{"compound": "tetragonal strontium tungstate", "method": "DFT-LDA", "volume per atom [Å3/atom]": 13.9}
{"compound": "ordered Sn0.125Ge0.625Si0.25", "space_group": "P3m1", "system": "neutral Si-on-Ge antisite defect (SiGe) (site 5 of 5), 32 atoms/cell", "method": "DFT (PBE)", "mean outward displacement of first-shell atoms from the defect site [Å]": -0.037, "maximum atomic displacement in the host lattice [Å]": 0.046}
{"compound": "MgZn2O3", "space_group": "P3m1", "system": "neutral O vacancy (VO) (next to 4 Zn), +0.75% biaxial strain in the (0001) plane (cubic {111}), 24-atom supercell, referenced to the pure elements", "method": "MACE-MPA-0+D3(BJ) (machine-learned potential)", "formation energy [eV]": 4.48}
{"compound": "Lu4Se3S", "space_group": "Pm-3m", "method": "PET-OMAD-S (machine-learned potential)", "volume per atom [Å3/atom]": 21.0}
{"compound": "vacancy-ordered double perovskite cesium hexachlorohafnate", "system": "(111) face, film thickness 11.9 Å", "method": "optB88-vdW", "calculated direct gap Eg,dir [eV]": 4.333, "expt.": "bulk Cs2HfCl6 (Fm-3m): optical gap 5.6 eV (powder, photoluminescence excitation maximum of the intrinsic 375 nm emission)"}
{"compound": "CoNi2Si6", "space_group": "Immm", "system": "(001) surface, 17.1 Å film", "method": "DFT (PBE)", "average nearest-neighbor distance ⟨dNN⟩ [Å]": 2.316, "vertical distance between the film's topmost and bottommost nuclei [Å]": 15.27, "shortest interatomic distance [Å]": 2.262}
{"compound": "ordered Sc0.5Al0.5N", "space_group": "P-6m2", "system": "(11-20) face, film thickness 5.2 Å", "method": "DFT-LDA", "calculated electronic band gap [eV]": 1.01}
{"compound": "ordered Hf0.5Ti0.5O2", "space_group": "P-42_1m", "system": "(100) face, film thickness 4.7 Å", "method": "DFT (PBEsol)", "γ_surf [J m-2]": 1.01}
{"compound": "rutile SnO2", "space_group": "P42/mnm", "system": "(001) surface, 8.0 Å film", "method": "PBE0@PBE", "ionization energy [eV]": 8.25, "expt.": "SnO2 (P42/mnm): ionisation energy 8.6 eV"}
{"compound": "ordered In0.5Ga0.5N", "space_group": "Cm", "system": "(010) face, film thickness 5.1 Å", "method": "DFT (PBE)", "γ_surf [J m-2]": 1.39}
{"compound": "ordered W0.5Mo0.5S2", "space_group": "Pm", "system": "neutral W-on-Mo antisite defect (WMo), 36 atoms/cell", "method": "DFT-LDA", "calculated widest gap in the density of states around EF [eV]": 0.847, "calculated occupied-unoccupied gap [eV]": 0.847, "expt.": "undoped W0.5Mo0.5S2 (alloy, P63/mmc): band gap 1.4 eV (photoluminescence at ambient conditions)"}
{"compound": "rock-salt rubidium fluoride", "system": "(001) face, film thickness 8.6 Å", "method": "HSE06@PBE", "electron affinity (EA) [eV]": 0.72}
{"compound": "Al2GeSiO7", "space_group": "Cm", "system": "(010) face, film thickness 11.8 Å", "method": "revPBE", "electron affinity (EA) [eV]": 3.90}
{"compound": "orthorhombic tin monoselenide", "space_group": "Pnma", "system": "2D slab, number of layers: 3", "method": "DFT-LDA", "electron affinity (EA) [eV]": 3.97, "expt.": "SnSe (orthorhombic (GeS-type, Pnma)): electron affinity 4.03 eV ((100) face, photoemission plus optical absorption)"}
{"compound": "TaWMo", "space_group": "I4mm", "method": "DFT-LDA", "DOS within ~0.4 eV of EF [states/eV per atom]": 0.440}
{"compound": "ordered In0.25Al0.75N", "space_group": "Cm", "system": "neutral N vacancy (VN) (site 1 of 4), 32-site supercell, all Δμ = 0 relative to the elemental phases", "method": "DFT (PBEsol)", "formation energy [eV]": 2.93}
{"compound": "YSc2Al2N5", "space_group": "R3m", "system": "substitutional Hf impurity at the Sc site (HfSc) (site 2 of 2), substitution level 1/8", "method": "LAK", "remark": "doubtful: it includes the strain energy of another functional's geometry", "ΔE_sub [eV]": -0.29}
{"compound": "PdSeS", "space_group": "P2_1/c", "system": "(010) face, film thickness 11.4 Å", "method": "HSE06 hybrid DFT", "ionization energy [eV]": 5.07}
{"compound": "TaMoS4", "space_group": "C2/m", "system": "2D slab, number of layers: 2", "method": "PBE+D3(BJ)", "DOS within ~0.2 eV of EF [states/eV per atom]": 0.444}
{"compound": "WMoS2Se2", "space_group": "P3m1", "system": "neutral S-on-Mo antisite, 24-atom cell", "method": "DFT (PBE)", "remark": "doubtful: the moment doesn't fit the electron count, so bands are partly filled on this k-mesh", "calculated occupied-unoccupied gap [eV]": 0.000}
{"compound": "Ta2NbC3", "space_group": "I4/mmm", "system": "(001) face, film thickness 6.7 Å", "method": "DFT (PBE)", "DOS within ~0.2 eV of EF [states/eV per atom]": 0.386}
{"compound": "ZrN (zirconium mononitride)", "space_group": "P6_3/mmc", "system": "substitutional C impurity at the N site (CN), substitution level 1/18", "method": "SevenNet-l3i5 (machine-learned potential)", "ΔE_sub [eV]": 1.75}
{"compound": "molybdenite (molybdenum disulphide)", "space_group": "P6_3/mmc", "system": "substitutional As impurity at the S site (AsS), As doping level: 25%", "method": "SCAN", "calculated occupied-unoccupied gap [eV]": 0.000}
{"compound": "RbNiFeAs2", "space_group": "I-4m2", "system": "(100) face, film thickness 3.8 Å", "method": "DFT-LDA", "remark": "doubtful", "calculated electronic band gap [eV]": 0.00}
{"compound": "AuAg", "space_group": "R-3m", "system": "substitutional Zn impurity at the Au site (ZnAu), Zn doping level: 6.25%", "method": "DFT (PBE)", "lattice constant a [Å]": 2.934, "length of lattice vector c [Å]": 14.39, "mean distance between the dopant and its 12 nearest neighbours [Å]": 2.900, "relative change in mean atomic volume [%]": -0.366}
{"compound": "CuPt-ordered Ga0.5Al0.5As", "system": "substitutional Hg impurity at the Ga site (HgGa), substitution level 1/7", "method": "r2SCAN meta-GGA", "lattice constant a [Å]": 4.027, "length of lattice vector c [Å]": 19.76, "mean distance between the dopant and its 4 nearest neighbours [Å]": 2.606, "relative change in mean atomic volume [%]": 1.396}
{"compound": "LiBaBi", "space_group": "P-6m2", "system": "(11-20) face, film thickness 12.1 Å", "method": "PBE+rVV10L", "remark": "doubtful: it includes the strain energy of another functional's geometry", "γ_surf [J m-2]": 0.71}
{"compound": "c-boron nitride", "system": "(110) face, film thickness 3.8 Å", "method": "DFT-LDA", "γ_surf [J m-2]": 3.73}
{"compound": "LaLuO3 (lanthanum lutetium oxide)", "space_group": "P3m1", "system": "(11-20) face, film thickness 3.8 Å", "method": "HSE06 hybrid DFT", "ionization energy [eV]": 5.51}
{"compound": "HfNbAl6", "space_group": "C2/m", "method": "DFT (PBE)", "heat of formation [eV per atom]": -0.41}
{"compound": "wurtzite gallium(III) nitride", "method": "DFT (PBE)", "volume per atom [Å3/atom]": 11.8, "expt.": "volume 11.52 Å³/atom (diffraction)"}
{"compound": "TaN (tantalum mononitride)", "space_group": "P-62m", "system": "(10-10) face, film thickness 10.6 Å", "method": "DFT (PBE)", "DOS within ~0.2 eV of EF [states/eV per atom]": 0.444}